Computed values

Compound & Theory & Lattice parameter along the a axis [Å] & Cell length b [Å] & Lattice parameter c [Å] & Crystallographic density D$_x$ [g/cm³] & Mean nearest-neighbour (NN) spacing [Å] & Conventional unit cell angle β [°] & experiment \\
\hline
monoclinic LaTaO$_4$ & DFT-PBE & 7.764 & 5.590 & 7.862 & 7.613 & 2.040 & 101.1 & a = 7.701, b = 5.561 Å (monoclinic P21/c, ceramic, powder XRD, on the paper's own axes) \\